Crystal	Symmetry	System	lab value	Functional	Remark	Result
trigonal SnBaSb2O8	P-3m1	-	-	r2SCAN+D3(BJ)-ATM	-	heat of formation -1.72 eV atom⁻¹
tetragonal LuBa2O3Cl	P4/nmm	-	-	r2SCAN+rVV10	-	mean atomic volume 19.6 Å³/atom
orthorhombic SiGe	Pmma	-	-	PBEsol	-	total energy per atom referenced to the zinc-blende (B3) structure -3.75 meV atom⁻¹
cubic Cu2LuMg	Fm-3m	-	-	SevenNet-l3i5 (machine-learned potential)	-	isotropic shear modulus μ (Hill approximation) 28.67 GPa; VRH-averaged elastic modulus E 76.97 GPa; second-order elastic constant C11 117.2 GPa; second-order elastic constant C12 63.32 GPa; second-order elastic constant C44 29.89 GPa; polycrystalline Poisson's ratio ν (Hill average) 0.342
BaCN2	R-3m	-1% biaxial strain in the (0001) plane	-	GW (G₀W₀@r2SCAN)	-	calculated lowest direct bandgap 5.831 eV
hexagonal InV2N	P63/mmc	-	-	MACE-MPA-0 (machine-learned potential)	without LO-TO splitting	highest-frequency Γ mode without LO–TO splitting 392 cm-1
TaSiSb	P4/nmm	-	-	HSEsol	-	calculated bandgap energy 0.00 eV
hexagonal HfSiO4 (hafnium(IV) silicate)	P63mc	-	HfSiO4 (I41/amd): formation enthalpy = -2050 kJ/mol (powder, 298 K, drop solution calorimetry)	HSE06	doubtful	heat of formation -3.16 eV atom⁻¹
kotulskite (palladium monotelluride)	P63/mmc	+2.4% equibiaxial strain in (10-10)	-	PBEsol	without LO-TO splitting	highest-frequency Γ mode without LO–TO splitting 165 cm-1
orthorhombic V2O5 (divanadium pentoxide)	Fdd2	-	V2O5 (Pmmn): electronic permittivity = 4, refractive index = 2.42	r2SCAN	-	min. optical phonon freq. at Γ (imag. as negative) 26.49 cm-1; mean high-frequency relative permittivity 3.124; directionally averaged long-wavelength refractive index 1.768
tetragonal HgNa2Se2	I4/mmm	+0.8% equibiaxial strain in (001)	-	TASK	-	calculated bandgap energy 2.44 eV
tetragonal BaSe3 (barium triselenide)	P-421m	keeping the BaTe3 lattice	unstrained BaSe3 (P-421m): smallest direct gap = 1.7 eV (powder, optical absorption edge)	PBE0	-	calculated lowest direct bandgap 2.500 eV
rhombohedral Ga5In2P3As4	R3m	-	-	PBEsol	-	mean atomic volume 23.1 Å³/atom
Ta2WCo	Fm-3m	on the lattice of Ta2WRu	-	AM05	-	net magnetization 0.25 Bohr magnetons per atom
trigonal GaInSc2N4	P3m1	uniaxially strained by +1.6% along [0001]	-	MACE-MPA-0+D3(BJ) (machine-learned potential)	-	mean atomic volume 13.9 Å³/atom
GeSi6C	P3m1	+1% biaxial strain in the (0001) plane	-	HSE06	-	average DOS within approximately ±0.2 eV of the Fermi level 0.029 states/eV per atom; E(ε) − E(0) 2.590 meV atom⁻¹; average in-plane stress (σ_xx + σ_yy)/2 (tensile > 0) 2.286 GPa
tetragonal HfTi4C4	I4/m	-	-	HSE06	-	average DOS within approximately ±0.2 eV of the Fermi level 0.207 states/eV per atom
rhombohedral GaInP2	R-3m	-	GaInP2 (phase not stated): band gap = 1.8 eV	HSE06	-	calculated bandgap energy 0.60 eV
orthorhombic Pd5Mg	Cmmm	+2.4% equibiaxial strain in (001)	-	HSE06	-	mean atomic volume 15.3 Å³/atom
tetragonal Fr5HF4	I4/m	-	-	PET-MAD-S 1.6 (machine-learned potential)	-	B_0 23 GPa
La2Y2O4TeSe	Amm2	-2% biaxial strain in the (001) plane	-	MACE-MPA-0+D3(BJ) (machine-learned potential)	-	mean atomic volume 18.9 Å³/atom
hexagonal GaZnAu	P-62m	-	-	HSE06	-	calculated bandgap energy 0.00 eV
monoclinic ZnCd2PbSe4	Pm	-1.2% equibiaxial strain in (001)	-	PBEsol	-	min. optical phonon freq. at Γ (imag. as negative) 18.18 cm-1
Z phase (CrTaN)	-	-	-	PBEsol	-	average DOS within approximately ±0.2 eV of the Fermi level 0.360 states/eV per atom; isotropic shear modulus μ (Hill approximation) 187.6 GPa; VRH-averaged elastic modulus E 471.8 GPa; second-order elastic constant C11 615.3 GPa; second-order elastic constant C12 269.6 GPa; second-order elastic constant C13 153.2 GPa
trigonal Si5C	P3m1	under biaxial strain of +1.6% in the (0001) plane, other dimensions fixed	-	r2SCAN	-	average distance from each atom to its closest neighbor 2.148 Å; minimum distance from Si to its nearest neighbors 1.919 Å; distance from Si to its farthest first-shell neighbor 2.353 Å
Ag2AuCu	P4/mmm	-	-	PBEsol	-	direction-averaged ρλ 8.462 10⁻¹⁶ Ω m²; ρλ perpendicular to the c-axis 8.133 10⁻¹⁶ Ω m²; ρλ along the c-axis 9.206 10⁻¹⁶ Ω m²; polycrystalline Poisson's ratio ν (Hill average) 0.380; polycrystalline longitudinal sound velocity 3.877 km s⁻¹; shear sound speed (polycrystalline) 1.709 km s⁻¹
tetragonal Cr2La2O3S2	I4/mmm	-	-	PBEsol+DMFT	not the ground state	largest local d moment surviving at long times in the paramagnet 3.815 μB; maximum instantaneous local moment of a d shell 3.885 μB
hexagonal H (hydrogen)	P63/mmc	under 4 GPa	H2 (solid, P63/mmc) at ambient pressure: band gap = 15.0 eV (solid molecular hydrogen)	sX-LDA	-	calculated bandgap energy 7.11 eV
rock-salt yttrium(III) nitride	Fm-3m	uniaxially strained by -1.5% along [001]	unstrained YN (Fm-3m): band gap = 1.5 eV	GW (G₀W₀@HSE06)	-	calculated bandgap energy 1.04 eV
InAu2Sb	Pm	-	-	HSE06	doubtful: it relaxed to a cell whose proportions differ from the given one's by over 8%	min. optical phonon freq. at Γ (imag. as negative) 41.71 cm-1
monoclinic InCsSe2	C2/c	-	-	LDA	-	heat of formation -0.90 eV atom⁻¹
Y2WN4	Fddd	-	-	PBEsol	without LO-TO splitting	highest-frequency Γ mode without LO–TO splitting 923 cm-1